Computed values

monoclinic ordered Ta0.5Nb0.5P [Pc, monoclinic], phosphorus-site silicon (Si_{P}) (site 2 of 2), 6.25% Si doping by DFT (PBEsol) => theoretical energy separation between the highest filled and lowest empty states 0.000 eV
orthorhombic ordered Si0.5Ge0.25Sn0.25 [Pmm2, orthorhombic], neutral silicon on the germanium site (Si_{Ge}), 32 atoms per supercell by DFT (PBEsol) => theoretical energy separation between the highest filled and lowest empty states 0.028 eV
zinc-blende GaN [F-43m, cubic], (110)-oriented surface, slab thickness = 4.8 Å by LAK => IP 5.8 eV [experimental value: GaN (P63mc): ionisation energy 7.5 eV (p-type; sum of electron affinity and band gap)]
hexagonal Ti2GaAs3 [P-6m2, hexagonal], (11-20)-oriented surface, slab thickness = 3.6 Å by DFT (PBE) => work function 4.9 eV
trigonal GaAl2Sb3 [P3m1, trigonal], neutral aluminum vacancy (V_{Al}) (site 3 of 4), pure-element reservoirs, 36-atom supercell by MACE-MPA-0 (machine-learned potential) => defect formation energy 1.7 eV
monoclinic Fe3Ni3Au2 [P2/m, monoclinic] by DFT-LDA => calculated density 12.59 g/cm^3, average nearest-neighbour interatomic distance 2.534 Å, length of lattice vector a 4.389 Å, lattice parameter b 2.682 Å, lattice constant c 8.484 Å, angle between the a and c axes of the conventional cell 103.1 deg
ordered W0.5Mo0.5Si2, (100)-oriented film, film thickness ca. 9 Å, Miller indices {110} in the underlying tetragonal lattice, V substitution at the outermost Mo positions by DFT (PBE) => work function 4.2 eV
monoclinic TaTe2 [C2/m, monoclinic], 2D sheet, 1L by DFT-LDA (remark: doubtful) => N(E) within ~0.2 eV of E_F 0.520 states/eV per atom
cadmoselite (CdSe), (10-10)-oriented surface, slab thickness = 15.2 Å by Stillinger-Weber (force field) => surface energy σ 0.7 J m⁻²
orthorhombic ordered In0.25Ga0.75N [Amm2, orthorhombic], neutral interstitial hydrogen (H_{i}), biaxial ε_∥ = -0.5% in (010) ({110} in cubic indices), 32 atoms/cell, μ_i from the pure elements by PBE+D3 (remark: doubtful: it includes the strain energy of another functional's geometry) => defect formation energy 1.5 eV
CsCdBr3 [P63/mmc], (10-10) surface, 20.5 Å film by DFT (PBE) => average nearest-neighbour interatomic distance 3.020 Å, extent of the slab's atomic coordinates along the surface normal 18.19 Å, closest atom–atom distance 2.785 Å
rhombohedral NaBiS2 [R-3m, rhombohedral], (11-20)-oriented surface, slab thickness = 6.0 Å by DFT (PBE) => electron affinity χ 3.9 eV
HfSi2C3 [Cmc21], (110) surface, 5.0 Å film by HSEsol => electron affinity χ 2.3 eV
monoclinic Bi3SbTe6 [Cm, monoclinic], 2D sheet, 2-layer by HSE06 hybrid DFT => electron affinity χ 4.3 eV
tetragonal SiS2 [P42/nmc, tetragonal], 2D sheet, 1L by r2SCAN+D3(BJ) => average nearest-neighbour interatomic distance 2.146 Å, thickness excluding van der Waals radii 2.678 Å, length of lattice vector a 3.353 Å
tetragonal Nb2HfO6 [P42/mnm, tetragonal], (001)-oriented surface, slab thickness = 4.5 Å by DFT (PBEsol) => electron affinity χ 3.1 eV
BaSrHf2O6 [Cmmm], neutral O interstitial, 30-atom cell, from the pure elements by SevenNet-0+D3(BJ) (machine-learned potential) => defect formation energy 2.8 eV
claudetite (As2O3) [P21/c], sheet, 2 layers by r2SCAN+rVV10 => theoretical VBM–CBM gap 4.4 eV [experimental value: bulk As2O3 (monoclinic, P21/c): band gap 4.0 eV]
tetragonal NbSiP [P4/nmm, tetragonal], neutral phosphorus vacancy (V_{P}), 24 atoms per supercell by r2SCAN meta-GGA => N(E) within ~0.4 eV of E_F 0.248 states/eV per atom
monoclinic W2Mo3S3Se7 [Cm, monoclinic], neutral tungsten vacancy (V_{W}) (next to 2 S and 4 Se), pure-element reservoirs, 30-atom supercell by r2SCAN+D3(BJ) => defect formation energy 5.5 eV
CrTaO4 [Cmmm], (100) surface, 13.0 Å film by DFT (PBE) => maximum site-projected spin moment 2.290 μ_B
AgInTe2 [R3m] by SevenNet-0 (machine-learned potential) (remark: doubtful: it relaxed to a cell whose proportions differ from the given one's by over 8%) => average volume per atom 31 Å^3/atom [experimental value: AgInTe2 (I-42d): volume 33.02 Å³/atom (diffraction)]
GeSiO4 [P21] by DFT (PBEsol) => length of lattice vector a 4.976 Å, lattice parameter b 5.012 Å, lattice constant c 7.020 Å
orthorhombic Fe2CoPt [Immm, orthorhombic], (010)-oriented surface, slab thickness = 4.3 Å by DFT-LDA => work function 5.4 eV
rhombohedral BiRuO3 [R3c, rhombohedral] by r2SCAN meta-GGA => average volume per atom 12 Å^3/atom
tetragonal Mg2Ni [I4/mcm, tetragonal], (101)-oriented surface, slab thickness = 4.0 Å by DFT-LDA (remark: doubtful) => N(E) within ~0.2 eV of E_F 0.512 states/eV per atom
monoclinic Ta2NbAl9 [C2/m, monoclinic], (100)-oriented surface, slab thickness = 12.7 Å by WC (remark: doubtful: it includes the strain energy of another functional's geometry) => surface energy σ 2.5 J m⁻²
rock-salt TiN [Fm-3m], C substituting for N, 1 in 16 by DFT (PBEsol) => N(E) within ~0.4 eV of E_F 0.390 states/eV per atom
monoclinic Sc4Y3N7 [C2/m, monoclinic], neutral yttrium vacancy (V_{Y}) (site 1 of 2), 42 atoms per supercell by HSE06 hybrid DFT (remark: doubtful: the moment doesn't fit the electron count, so bands are partly filled on this k-mesh) => theoretical largest gap near E_F 1.040 eV, theoretical energy separation between the highest filled and lowest empty states 0.000 eV, net spin magnetic moment per cell 1.5 μ_B, maximum site-projected spin moment 0.410 μ_B
TaRe [Cmmm], (100) surface, 6.3 Å film by DFT-LDA => N(E) within ~0.2 eV of E_F 0.849 states/eV per atom
trigonal LiAg2 [P-3m1, trigonal] by WC+SOC => theoretical VBM–CBM gap 0.0 eV
rhombohedral CdZn5O6 [R3, rhombohedral], neutral zinc vacancy (V_{Zn}) (site 3 of 3), 24 atoms per supercell by SCAN (remark: doubtful: the moment doesn't fit the electron count, so bands are partly filled on this k-mesh) => net spin magnetic moment per cell 1.679 μ_B, maximum site-projected spin moment 0.336 μ_B